First-principles data

HSE03 predicts that Cs$_{4}$TiGeCl$_{12}$ (No. 166) (at 4 gigapascals) has a calculated minimum direct band gap of 3.233 eV.
DFT (PBE) predicts that GaAl2N3 (P3m1) has a calculated minimum direct band gap of 2.836 eV. Experiment gives GaAl2N3 (alloy, P63mc) a band gap of 4.87 eV (film, optical transmittance and reflectance).
GW (G0W0@PBE) predicts that InGaAl2O6 (R3, rhombohedral) has a calculated minimum direct band gap of 5.418 eV.
HSE03 gives La$_{2}$ScAlO$_{6}$ (No. 123) (at 5 gigapascals) a calculated minimum direct band gap of 4.107 eV.
PBE0@PBE gives a two-dimensional (2D) nanosheet of MoO$_{3}$ a calculated minimum direct band gap of 4.829 eV.
HSE03 gives ordered Mo$_{0.75}$W$_{0.25}$S$_{2}$ (No. 44) a calculated minimum direct band gap of 1.869 eV.
HSE06@PBE predicts that YInB$_{2}$N$_{4}$ (No. 8) has a calculated minimum direct band gap of 1.876 eV.
DFT (PBEsol) gives wurtzite ZnS (No. 186) (initial structure: wurtzite) a calculated minimum direct band gap of 2.155 eV. Experimentally, ZnS (P63mc) has a band gap of 3.91 eV (2H, 2 K, gap at Gamma).
PBE0 predicts that 1T-HfSe$_{2}$ has a calculated minimum direct band gap of 2.809 eV. Experimentally, HfSe2 (P-3m1) has a smallest direct gap of 2.02 eV (1T, reflectivity).
DFT (PBE) predicts that BaSrTi$_{2}$O$_{6}$ (No. 123) (uniaxial [110] strain of +2%, laterally clamped) has a calculated minimum direct band gap of 1.840 eV. As measured, BaSrTi2O6 (alloy, Pm-3m) has a smallest direct gap of 3.96 eV (film, optical transmittance).
HSE06@PBE predicts that ordered Sn$_{0.5}$Ge$_{0.5}$Se (No. 26) (uniaxial [100] strain of -4.5%, laterally clamped) has a calculated minimum direct band gap of 1.300 eV.
GLLB-SC gives ordered Ga$_{0.25}$Al$_{0.75}$N (No. 6) a calculated minimum direct band gap of 5.274 eV. Experiment gives Ga0.25Al0.75N (alloy, wurtzite, P63mc) a band gap of 5.25 eV (film, 300 K, deep-UV photoluminescence).
HSE06@PBE predicts that Ta$_{2}$O$_{5}$ (No. 139) (at 10 gigapascals) has a calculated minimum direct band gap of 3.673 eV. Experiment gives Ta2O5 (Amm2) at ambient pressure a band gap of 4.0 eV (powder, diffuse reflectance).
r2SCAN meta-GGA predicts that ordered Mg$_{0.5}$Zn$_{0.5}$Se (No. 8) has a calculated minimum direct band gap of 2.468 eV.
DFT-LDA gives rock-salt PbS (remark: doubtful: the gap is so narrow that the bands may be crossed or inverted) a calculated minimum direct band gap of 0.059 eV. Measurements on it find a smallest direct gap of 0.41 eV (rocksalt, 300 K).
DFT (PBE) predicts that InGa$_{6}$AlN$_{8}$ (No. 111) (+2.4% biaxial strain parallel to (001), zero out-of-plane strain) has a calculated minimum direct band gap of 1.138 eV.